Benchmark for Na3AsS4 (P-421c)

Lattice constant a
- expt.: 7.041 Å (298 K, powder XRD)
- calculated, DFT-PBEsol: 6.968 Å
- calculated, DFT-PBE: 7.098 Å

Lattice constant c
- expt.: 7.142 Å (298 K, powder XRD)
- calculated, DFT-PBEsol: 7.059 Å
- calculated, DFT-PBE: 7.21 Å